Simulation summary

At the HSE level, Nb2Mn3Ge (R-3m) (remark: doubtful: the cell isn't fully relaxed) shows a formation enthalpy of 0.1 eV atom⁻¹. At the TM level, chalcopyrite CuInS2 (I-42d) (remark: doubtful: it includes the strain energy of another functional's geometry) shows a formation enthalpy of -0.5 eV atom⁻¹. As measured, it has a formation enthalpy of -221.7 kJ/mol. According to PET-MAD-S 1.6 (machine-learned potential), MgRuAs (P-62m) has a formation enthalpy of -0.4 eV atom⁻¹. According to r²SCAN+D3(BJ), YSiTe<sub>3</sub> (P-31m) has a formation enthalpy of -0.9 eV atom⁻¹.